{"compound": "ordered In0.125Ga0.625Sc0.25N", "space_group": "P-42m", "system": "-1% uniaxial strain parallel to [001]", "method": "GGA-PBEsol", "average volume per atom [A^3/atom]": 12.5}
{"compound": "ordered W0.5Mo0.5S1.5Se0.5", "space_group": "Cm", "system": "under biaxial strain of -1.5% in the (100) plane", "method": "PET-OMat-S+D3(BJ) (machine-learned potential)", "average volume per atom [A^3/atom]": 17.7}
{"compound": "iron diantimonide", "space_group": "I4/mcm", "method": "MACE-MPA-0 (machine-learned potential)", "average volume per atom [A^3/atom]": 19.9, "experiment": "FeSb2 (Pnnm): volume = 20.32 Å³/atom (diffraction)"}
{"compound": "PrAu2Cd", "space_group": "Fm-3m", "method": "GGA-PBEsol", "remark": "not the ground state", "average volume per atom [A^3/atom]": 21.3}
{"compound": "Sr2ZrSnO6", "space_group": "Amm2", "method": "rigid-ion Morse (force field)", "average volume per atom [A^3/atom]": 14.0}
{"compound": "Ta2NbRu3", "space_group": "P4/mmm", "system": "under biaxial strain of -3% in the (001) plane", "method": "GGA-PBE", "average volume per atom [A^3/atom]": 15.7}
{"compound": "ordered Ge0.5Sn2.5N4", "space_group": "F-43m", "method": "r²SCAN", "average volume per atom [A^3/atom]": 12.7}
{"compound": "Cd3ZnO4", "space_group": "P-6m2", "method": "r²SCAN", "average volume per atom [A^3/atom]": 14.6}
{"compound": "fcc ruthenium metal", "method": "EAM (force field)", "average volume per atom [A^3/atom]": 14.3, "experiment": "Ru (P63/mmc): volume = 13.57 Å³/atom (diffraction)"}
{"compound": "Li5In4", "space_group": "P-3m1", "system": "+2.4% uniaxial strain parallel to [11-20]", "method": "r²SCAN", "average volume per atom [A^3/atom]": 19.5}
{"compound": "TiGeSi2O8", "space_group": "Immm", "method": "rigid-ion Morse (force field)", "average volume per atom [A^3/atom]": 9.1}
{"compound": "ScPb2BiO6", "space_group": "Amm2", "method": "LAK", "average volume per atom [A^3/atom]": 15.1}
{"compound": "ordered Mg0.5Cd0.5Sn0.5Ge0.5O3", "space_group": "R3", "system": "-1% uniaxial strain parallel to [1-100]", "method": "PET-MAD-S 1.6 (machine-learned potential)", "average volume per atom [A^3/atom]": 10.9}
{"compound": "TaMo2N3", "space_group": "P-6m2", "system": "-1% uniaxial strain along [0001]", "method": "GGA-PBEsol", "average volume per atom [A^3/atom]": 10.0}
{"compound": "K4Bi3", "space_group": "Cmcm", "method": "GGA-PBE", "average volume per atom [A^3/atom]": 44.5}
{"compound": "ordered In0.5Al0.25Ga0.25N", "space_group": "Cm", "system": "under biaxial strain of +1% in the (100) plane", "method": "GFN1-xTB (tight binding)", "average volume per atom [A^3/atom]": 15.0}